Calculated properties

| Compound | Space group | measured | Method | Volume [Å³/atom] |
|---|---|---|---|---|
| Ta3Si2Ge4 | #5 | - | MACE-MPA-0 (machine-learned potential) | 16 |
| AgAlSeS | I212121 | - | MACE-MPA-0 (machine-learned potential) | 24 |
| SrPbZrNbO6 | P2/m | - | DFT-PBE | 14 |
| Si3C2 | #8 | - | GFN1-xTB (tight binding) | 13 |
| Mg3Cd5Hg2S2Se8 | Pm | - | DFT-PBEsol | 27 |
| GeSiO4 | #12 | - | DFT-r2SCAN | 9 |
| FeCo2Ni2 | C2/m | - | DFT-PBEsol | 11 |
| TiAg | #12 | TiAg (P4/mmm): volume = 17.17 Å³/atom (diffraction) | DFT-PBE | 17 |
| Ga6P5N | #157 | - | MACE-MPA-0 (machine-learned potential) | 19 |
| VNbO5 | #6 | - | PET-OMat-S+D3(BJ) (machine-learned potential) | 13 |
| Pb2ZrTiO6 | #160 | - | DFT-PBEsol | 13 |
| AlSb | F-43m | volume = 28.86 Å³/atom (diffraction) | SevenNet-l3i5+D3(BJ) (machine-learned potential) | 29 |
| Cd2ZnTe3 | P3m1 | - | bond-order (force field) | 32 |
| Ta6NbSbN8O8 | P1 | - | SevenNet-l3i5+D3(BJ) (machine-learned potential) | 14 |
| Cs2SnI6 double perovskite | - | volume = 43.67 Å³/atom (293 K, diffraction) | revPBE+D3(BJ) | 45 |
| β-FeB | - | volume = 8.23 Å³/atom (300 K, diffraction) | DFT-PBE | 8 |
| FePd2Ni4 | C2/m | - | EAM (force field) | 12 |
| NiZnGa4 | #12 | - | PET-OMat-S (machine-learned potential) | 17 |
| NiW | #123 | - | SevenNet-0 (machine-learned potential) | 13 |
| ZnF2 | P6222 | ZnF2 (P42/mnm): volume = 11.55 Å³/atom (diffraction) | DFT-r2SCAN | 23 |
| AlNbO4 | Pbcn | - | DFT-PBEsol | 10 |
| CoAs | #62 | volume = 13.52 Å³/atom (diffraction) | PET-MAD-S 1.6 (machine-learned potential) | 13 |
| Na3LiNb4N8 | #166 | - | MACE-MPA-0 (machine-learned potential) | 12 |
| Al2GaP2As | #156 | - | DFT-PBEsol | 21 |
| Al3In3WO12 | R3 | - | DFT-PBEsol | 11 |
| PbSiGe2 | #115 | - | TPSS | 27 |
| AlBiO3 | R-3 | - | DFT-PBEsol | 14 |
| Ti8C2SeS | #21 | - | PET-MAD-S 1.6 (machine-learned potential) | 16 |
| Li2Pt | #191 | volume = 13.52 Å³/atom (diffraction) | PET-MAD-S 1.6 (machine-learned potential) | 13 |
| Hf2N2S | P63/mmc | - | DFT-PBE | 14 |
| Sn3PbSe4 | #221 | - | DFT-r2SCAN | 28 |
| Pb6S5Se | #164 | - | DFT-PBE | 28 |